Simulation summary

Q: What does HISS give for Cl(S) (site 2 of 2) in BaHf4S8 (R-3m, #166) (substituted fraction x = 1/16)?
A: The near-Fermi-level density of states (DOS, window half-width ≈ 0.4 eV) is 0.296 states/eV per atom.

Task: estimate the DFT (PBEsol) result for Sn substituting for In in Np2Ni2In (P4/mbm) (1 in 6) (remark: not the ground state).
Answer: substitutional energy -0.57 eV

Task: estimate the PET-OMAD-S (machine-learned potential) result for Pb4SnS4Te (R3m, #160).
Answer: atomic volume 26.7 Å³ per atom

Q: What does r2SCAN meta-GGA give for a (110)-oriented Pd2AuSn4 surface (C2/m, #12) (11.2 Å thick)?
A: The mean nearest-neighbour distance is 2.688 Å, the geometric slab thickness excluding atomic radii is 9.803 Å and the shortest interatomic distance is 2.630 Å.

Q: What does DFT-LDA give for chalcopyrite CuBS2?
A: The calculated largest Eg near the Fermi energy is 1.725 eV and the calculated gap between the highest occupied and lowest unoccupied levels is 1.725 eV.
Experiment gives CuBS2 (I-42d) a band gap of 3.61 eV (powder, UV-Vis diffuse reflectance).

Task: estimate the DFT (PBEsol) result for O substituting for F in YSeF (P4/nmm) (1 in 16).
Answer: calculated largest Eg near the Fermi energy 0.885 eV and calculated gap between the highest occupied and lowest unoccupied levels 0.000 eV

Q: What does DFT (PBEsol) give for La4Se3SO4 (Cm)?
A: The average S nearest-neighbor distance is 2.277 Å and the average Se nearest-neighbor distance is 2.357 Å.

Task: estimate the r2SCAN meta-GGA result for a (11-20)-oriented CaVGe3 surface (P6_3/mmc, #194) (12.3 Å thick) (remark: doubtful: the cells may be in different spin or electronic states, so their differences needn't come from the stated change).
Answer: near-Fermi-level density of states (DOS, window half-width ≈ 0.2 eV) 0.446 states/eV per atom

Task: estimate the r2SCAN+rVV10 result for Va(K)[0] (site 1 of 2) in K3In2Br5 (I4/mmm, #139) (30-atom supercell, referenced to the pure elements) (remark: doubtful: it includes the strain energy of another functional's geometry).
Answer: energy of formation 3.65 eV

Q: What does rVV10 give for a sheet of NbTi2SnS8 (C2) (1 layer)?
A: The near-Fermi-level density of states (DOS, window half-width ≈ 0.2 eV) is 0.322 states/eV per atom.

Q: What does optB86b-vdW give for VCr2Mn (I4/mmm, #139)?
A: The near-Fermi-level density of states (DOS, window half-width ≈ 0.2 eV) is 0.681 states/eV per atom.

Task: estimate the DFT (PBEsol) result for Ca6MgGa (C2/m, #12).
Answer: near-Fermi-level density of states (DOS, window half-width ≈ 0.4 eV) 0.887 states/eV per atom

Q: What does HISS give for Ag2CdSiS4 (Pmn2_1, #31)?
A: The calculated largest Eg near the Fermi energy is 2.742 eV and the calculated gap between the highest occupied and lowest unoccupied levels is 2.742 eV.
Measurements on Ag2CdSiS4 (Pmn21) find a band gap of 2.56 eV (powder, diffuse reflectance).

Q: What does DFT (PBEsol) give for a (11-20)-oriented LaZrSbO6 surface (P312, #149) (5.4 Å thick)?
A: The surface energy γ is 1.07 J/m².

Task: estimate the HSEsol result for a (001)-oriented Cs2Hg3Ge2S8 surface (P-1, #2) (8.5 Å thick) (remark: doubtful: it includes the strain energy of another functional's geometry).
Answer: surface energy γ 0.32 J/m²

Task: estimate the r2SCAN meta-GGA result for Hg(Ag) (10-fold site) in SrAgO2 (C2/m, #12) (substituted fraction x = 1/6) (remark: doubtful).
Answer: avg. dopant–NN distance (2 neighbors) 2.034 Å

Q: What does r2SCAN meta-GGA give for Mg(Si) in hafnon (HfSiO4) (substituted fraction x = 1/6)?
A: The unit cell dimension a is 6.573 Å, the lattice parameter c is 6.104 Å, the avg. dopant–NN distance (4 neighbors) is 1.839 Å and the change in cell volume per atom is 2.856 %.

Q: What does DFT-LDA give for the (010) surface of BiAs3Se6 (P21/m) (7.7 Å film)?
A: The valence band maximum below the vacuum level is 5.47 eV.

Q: What does DFT (PBEsol) give for Ti6CoRu7Al2 (C2, #5)?
A: The bulk modulus K is 228 GPa.

Task: estimate the PET-OMAD-S (machine-learned potential) result for Pd4CuAgSn8 (C2/m, #12).
Answer: VRH shear modulus G 24.17 GPa, Young's modulus E in the Hill approximation 66.41 GPa, highest Gamma-point phonon wavenumber of the calculated cell 209.3 1/cm, mixing energy relative to Pd2AgSn4 and Pd2CuSn4 in the R-3m structure 5.999 meV per atom, Poisson's ratio from the Hill-averaged bulk and shear moduli 0.374 and polycrystalline longitudinal sound velocity 3.701 km s⁻¹

Task: estimate the HSE06 hybrid DFT result for a thin film exposing the (0001) face of Rh2Ni3 (roughly 10 Å in thickness, corresponding to a {111} face of the cubic parent).
Answer: near-Fermi-level density of states (DOS, window half-width ≈ 0.2 eV) 0.428 states/eV per atom, spin polarization P close to the Fermi level -28.89 % and highest spin moment of any atom 1.232 μB

Q: What does DFT (PBEsol) give for S(P) in K2NaInP2 (C2/c, #15) (substituted fraction x = 1/8) (remark: doubtful)?
A: The net spin magnetisation per cell is 0.222 μB and the highest spin moment of any atom is 0.031 μB.

Task: estimate the r2SCAN meta-GGA result for a 2D sheet of HfTi2Te6.
Answer: unit cell dimension a 6.710 Å and height difference Δz between the highest and lowest atoms 3.428 Å

Q: What does HISS give for GdTe2 (P4/nmm, #129)?
A: The magnetic moment is 2.33 μB per atom.

Q: What does HSE06 hybrid DFT give for CuAgSn2Zn2Mn2Se8 (C2, #5)?
A: The near-Fermi-level density of states (DOS, window half-width ≈ 0.4 eV) is 0.148 states/eV per atom, the spin polarization P close to the Fermi level is -8.23 %, the highest spin moment of any atom is 4.507 μB and the mixing energy relative to CuSnZnMnSe4 and AgSnZnMnSe4 in the I-4 structure is 1.882 meV per atom.

Task: estimate the DFT (PBEsol) result for NbSiSb (P4/nmm, #129).
Answer: near-Fermi-level density of states (DOS, window half-width ≈ 0.4 eV) 0.218 states/eV per atom

Q: What does TASK give for a (100) film of Al2BP3 (about 7 Å thick (on the ordered crystal's own axes), with N for the outermost P)?
A: The valence band maximum below the vacuum level is 4.73 eV.

Task: estimate the MACE-MPA-0 (machine-learned potential) result for La3YLu4O12 (Pm, #6).
Answer: VRH shear modulus G 68.36 GPa, Young's modulus E in the Hill approximation 177.0 GPa, highest Gamma-point phonon wavenumber of the calculated cell 604.1 1/cm, mixing energy relative to LaLuO3 and YLuO3 in the Pnma structure 4.946 meV per atom, Poisson's ratio from the Hill-averaged bulk and shear moduli 0.295 and polycrystalline longitudinal sound velocity 5.393 km s⁻¹

Task: estimate the r2SCAN meta-GGA result for a (11-20)-oriented SnSi8C surface (R3m, #160) (3.8 Å thick).
Answer: calculated bandgap energy 0.78 eV

Task: estimate the GFN1-xTB (tight binding) result for Pt4Se3S (Pm-3m) (remark: doubtful: the cell and its end members may not have kept one structure).
Answer: mixing energy relative to PtS and PtSe in the Fm-3m structure 6.209 meV per atom

Q: What does DFT (PBEsol) give for Sn(Ag) in hcp Ag (substituted fraction x = 1/36) (remark: doubtful)?
A: The near-Fermi-level density of states (DOS, window half-width ≈ 0.4 eV) is 0.265 states/eV per atom.

Task: estimate the PET-OMAD-S (machine-learned potential) result for CaPtZn3 (Cmcm).
Answer: atomic volume 18.2 Å³ per atom